Task: estimate the optB86b-vdW result for AgNi₂VS₄ (P4̄2m) (-1.2% uniaxial strain along [110]).
Answer: net moment 0.2 μB per atom

Task: estimate the DFT-r2SCAN result for Nb₃Ru₆MnFe₂ (Immm).
Answer: net moment 1.2 μB per atom

Experimentally, unstrained CoFe (Pm-3m) has a saturation moment per atom of 2.4 μB (nearly complete atomic order).
Task: estimate the DFT-HSE06 result for B2 CoFe (-2% biaxial strain in the (111) plane).
Answer: net moment 2.5 μB per atom

Task: estimate the OFR2 result for W₂Ti₃C₅ (P6̄m2).
Answer: net moment 0.1 μB per atom

Task: estimate the DFT (LDA) result for CrTiCN (R3m) (at 7.5 GPa).
Answer: net moment 0.0 μB per atom

Task: estimate the DFT-PBEsol result for ScTi5W2Zn4 (I4/mmm).
Answer: net moment 0.0 μB per atom

Task: estimate the TM result for FeIr₃ (P4/mmm) (+1.2% biaxial strain in the (110) plane).
Answer: net moment 0.0 μB per atom

In experiments on unstrained Co2MnGa (L21 full Heusler (Cu2MnAl type), Fm-3m), the saturation moment per atom is 1.012 μB (magnetometry).
Task: estimate the r2SCAN+SOC result for Heusler Co2MnGa (Fm-3m) (-2% biaxial strain in the (111) plane).
Answer: net moment 1.1 μB per atom

Q: What does WC give for ScFe (Pm3̄m)?
A: The net moment is 0.4 μB per atom.

Task: estimate the DFT-PBEsol result for Ba₂IrZnO₆ (Fm3̄m) (-1% biaxial strain in the (001) plane) (remark: not the ground state).
Answer: net moment 0.3 μB per atom

Q: What does optB86b-vdW give for Ni₂Pt (P3̄m1)?
A: The net moment is 0.5 μB per atom.

Q: What does DFT (LDA) give for SrMn₂Bi₂ (P3̄m1) (remark: not the ground state)?
A: The net moment is 1.8 μB per atom.

Task: estimate the optB86b-vdW result for Mg₅TiAl₂ (C222).
Answer: net moment 0.1 μB per atom

Q: What does r2SCAN+rVV10 give for infinite-layer CaFeO₂ (P4/mmm) (on the lattice of CaCuO2)?
A: The net moment is 0.9 μB per atom.

Q: What does DFT-r2SCAN give for PdFe₈ (I4/mmm)?
A: The net moment is 2.5 μB per atom.

Q: What does DFT-r2SCAN give for MnPtNi₂ (I4̄m2)?
A: The net moment is 1.4 μB per atom.

Q: What does DFT-PBEsol give for MnCuF₆ (R3̄) (on the lattice of MnAgF6)?
A: The net moment is 0.5 μB per atom.

Q: What does DFT-HSE06 give for CoNiZnSn (I4̄m2) (on the lattice of CoNiZnGe)?
A: The net moment is 0.4 μB per atom.

Task: estimate the DFT-HSE06 result for Sn₂MnTe₄ (C2/m) (remark: doubtful: it relaxed to a cell whose proportions differ from the given one's by over 8%).
Answer: net moment 0.7 μB per atom

Q: What does revTPSS give for MnRh₂Al₃ (P4/mmm) (-0.75% biaxial strain in the (001) plane)?
A: The net moment is 0.4 μB per atom.

Task: estimate the LDA+U result for cubic NiO (remark: not the ground state).
Answer: net moment 1.0 μB per atom

Q: What does rVV10 give for V₂Se₃Te (P6̄m2)?
A: The net moment is 0.3 μB per atom.

Q: What does DFT-HSE06 give for HfAl₂Mn₃ (P4/mmm) (+5.4% shear strain between [100] and [001])?
A: The net moment is 1.8 μB per atom.

Task: estimate the HSE06+D3(BJ) result for V₂MoWO₁₀ (P4̄) (remark: not the ground state).
Answer: net moment 0.1 μB per atom

Task: estimate the DFT-r2SCAN result for CoPt₅Cu₆ (P6̄2m).
Answer: net moment 0.2 μB per atom

Task: estimate the DFT (LDA) result for hexagonal Co₃N (+1.5% uniaxial strain along [0001], other dimensions held).
Answer: net moment 0.6 μB per atom

Q: What does DFT-HSE06 give for Co₄PtNi (P6/mmm) (at 12 GPa)?
A: The net moment is 1.5 μB per atom.

Task: estimate the DFT-r2SCAN result for Fe₇Pd (R3̄m).
Answer: net moment 2.5 μB per atom

Task: estimate the DFT-PBEsol result for MnCu₄In (F4̄3m) (+3% uniaxial strain along [110], other dimensions held).
Answer: net moment 0.7 μB per atom

Task: estimate the rSCAN result for CoNiAl₂ (P4/mmm).
Answer: net moment 0.3 μB per atom

Task: estimate the DFT-HSE06 result for Mn4S3Te (Cm) (on the lattice of Cd4S3Te).
Answer: net moment 2.5 μB per atom

Task: estimate the DFT-PBEsol result for Ti₂Au₃ (P4/nmm).
Answer: net moment 0.1 μB per atom